First-principles data

Compound, Space group, Case, Functional, Remark, Result, measured
BaSr5Zr6O18, P-6m2, -, DFT (r2SCAN), -, hole mass (harmonic mean over directions) 1.820 m_e; highest zone-centre vibration of the computed cell 872.3 cm⁻¹, -
Fr2AgAu5S4, P-1, -, PET-MAD-S 1.6 (machine-learned potential), doubtful: it relaxed to a cell whose proportions differ from the given one's by over 8%, formation energy -0.6 eV per atom, -
Al8P4As3Sb, P3m1, -, SevenNet-0 (machine-learned potential), -, volume 23 Å³ per atom, -
LaYInAl intermetallic, F4̄3m, -, MACE-MPA-0 (machine-learned potential), -, lowest optical phonon at the zone centre (negative if imaginary) 111.9 cm⁻¹, -
ordered Ge₀.₅Si₀.₅O₂, Cmmm, -1% biaxial strain in the (001) plane, DFT (r2SCAN), -, "energy relative to the unstrained cell 3.002 meV/atom; mean in-plane stress, positive in tension -5.149 GPa", -
IrRh₅Co₄ intermetallic, Cmmm, -, DFT (r2SCAN), not the ground state; doubtful, formation energy 0.0 eV per atom, -
Zr2PdSb3, P-4m2, "+3% biaxial strain in the (001) plane, other dimensions held", DFT (PBEsol), -, lowest optical phonon at the zone centre (negative if imaginary) 55.90 cm⁻¹, -
ZrPd₂ intermetallic, I4/mmm, -, DFT (r2SCAN), -, density 9.801 g/cm³; mean distance to the nearest neighbour 2.815 Å; lattice constant a 3.444 Å; lattice constant c 8.685 Å; mean distance from the Zr site to its 14 nearest neighbours 3.011 Å, a = 3.4 Å (tI6)
OsO2, P42/mnm, -, SevenNet-0 (machine-learned potential), -, volume 11 Å³ per atom, volume 10.75 Å³/atom (diffraction)
MoSSe, Cm, +0.75% biaxial strain in the (100) plane, rVV10, -, lowest optical phonon at the zone centre (negative if imaginary) 113.7 cm⁻¹, -
Na2PbSnCl6, R3, -, hybrid DFT (HSE06), -, lowest optical phonon at the zone centre (negative if imaginary) 53.34 cm⁻¹, -
Mo₆PtAg intermetallic, Pm3̄, -, DFT (PBEsol), -, volume 15 Å³ per atom, -
ScNi₅ intermetallic, F4̄3m, +0.8% biaxial strain in the (111) plane, MVS, -, density of states within about 0.2 eV of the Fermi level 1.368 states/eV per atom, -
CaTiPt₂In intermetallic, I4̄m2, -, DFT (r2SCAN), -, density 9.491 g/cm³; mean distance to the nearest neighbour 2.748 Å; lattice constant a 4.199 Å; lattice constant c 11.77 Å; mean distance from the In site to its 4 nearest neighbours 2.672 Å, -
gallium phosphide GaP, I4mm, -, SCAN, -, volume 18 Å³ per atom, GaP (F-43m): volume 20.24 Å³/atom (diffraction)
GaAl₃P₂Bi₂, R3m, -, N12, -, calculated band gap 0.0 eV, -
CdAl₄P₄Te, R3m, -1% uniaxial strain along [11-20], DFT (r2SCAN), -, "energy relative to the unstrained cell 0.803 meV/atom; uniaxial stress, positive in tension -1.136 GPa", -
Rb2LiMoF6, Fm-3m, on the lattice of K2LiMoF6, PBEsol+DMFT, -, largest lasting moment of a d shell in the paramagnet 2.854 μB; largest instantaneous moment of a d shell 2.952 μB, -
titanium antimonide Ti₃Sb, Pm3̄m, -, BEEF-vdW, -, volume 18 Å³ per atom, Ti3Sb (Pm-3n): volume 17.76 Å³/atom (diffraction)
potassium sodium magnesium hydride KNa₂MgH₅, Immm, -, PET-OMat-S (machine-learned potential), -, volume 14 Å³ per atom, -
Al3As2Sb, P3m1, -, mTASK, -, hole mass (harmonic mean over directions) 0.283 m_e, -
CaRuGa₂ intermetallic, P4/mmm, -, DFT (r2SCAN), -, "resistivity times mean free path, ρλ (in the basal plane) 18.93 10⁻¹⁶ Ω m²; resistivity times mean free path, ρλ (along c) 17.60 10⁻¹⁶ Ω m²", -
Ti₂Rh₂Co₃Ni intermetallic, Fmmm, +1.2% uniaxial strain along [001], DFT (r2SCAN), -, volume 12 Å³ per atom, -
SnGe, Pmna, -, MS-B86bl, -, density of states within about 0.4 eV of the Fermi level 0.110 states/eV per atom, -
lithium calcium nitride Li₄CaN₂, R3̄m, -, MS1, -, volume 12 Å³ per atom, -
TlIO₃, R3m, -, hybrid DFT (HSE06), -, density 6.474 g/cm³; mean distance to the nearest neighbour 2.026 Å; lattice constant a 6.379 Å; lattice constant c 8.283 Å; mean distance from the Tl site to its 12 nearest neighbours 3.326 Å, "density 6.8 g/cm³ (trigonal), a = 6.344, c = 7.925 Å (298 K, X-ray powder diffraction)"
strontium lead tin oxide Sr₂PbSnO₆, P2₁/c, -, MS1, doubtful, hole mass (harmonic mean over directions) 0.895 m_e, -
Ti₇Au intermetallic, P4/mmm, -, GFN1-xTB (tight binding), -, lowest optical phonon at the zone centre (negative if imaginary) 86.04 cm⁻¹, -
MgRhNi2C, P4/mmm, -, SCAN, -, density of states within about 0.2 eV of the Fermi level 0.629 states/eV per atom, -
LiCaBN2, I-4m2, -, DFT-LDA, -, formation energy -1.1 eV per atom, -
WZrS₂Se₂, P3m1, +1.6% biaxial strain in the (0001) plane, GFN1-xTB (tight binding), doubtful: it relaxed to a cell whose proportions differ from the given one's by over 8%, "density of states within about 0.2 eV of the Fermi level 0.645 states/eV per atom; energy relative to the unstrained cell 5.647 meV/atom; mean in-plane stress, positive in tension 2.704 GPa", -
Pt₃Au intermetallic, P6̄m2, -, DFT (PBEsol), -, volume 16 Å³ per atom, -